DFT (r2SCAN) gives Na₃ClI₂ (P3̄m1) (+3% (0001) biaxial strain, out-of-plane dimension fixed) a computed minimum direct band gap of 3.995 eV.

r2SCAN+D4 predicts that BiSb₃Te₆ (R3m) (biaxially strained by +4.5% in the (010) plane) (remark: doubtful: the gap is so narrow that the bands may be crossed or inverted) has a computed minimum direct band gap of 0.067 eV. When unstrained BiSb3Te6 (alloy, R-3m) is measured, the band gap is 0.17 eV (FTIR absorption edge).

DFT (r2SCAN) gives t-HfO₂ (at 20 gigapascals) a computed minimum direct band gap of 5.388 eV. In experiments on HfO2 (phase not stated) at ambient pressure, the smallest direct gap is 5.9 eV.

PBE0@PBE gives GaIn₂P₂As (I4̄m2) a computed minimum direct band gap of 1.735 eV.

DFT-PBE predicts that LiAlSn2P4 (I-4) has a computed minimum direct band gap of 1.133 eV.

GLLB-SC predicts that a 2D sheet of Sn₃S₄Se₂ has a computed minimum direct band gap of 1.883 eV.

PBE+D3 predicts that wurtzite CdS (P6₃mc) (+1.5% (0001) biaxial strain, out-of-plane dimension fixed) has a computed minimum direct band gap of 1.027 eV. In the lab, unstrained CdS (P63mc) shows a band gap of 2.5 eV (298 K).

PBE+D4 gives ordered Al₀.₇₅Ga₀.₂₅P (P4̄3m) (+1.5% [001] uniaxial strain, lateral dimensions fixed) a computed minimum direct band gap of 1.604 eV.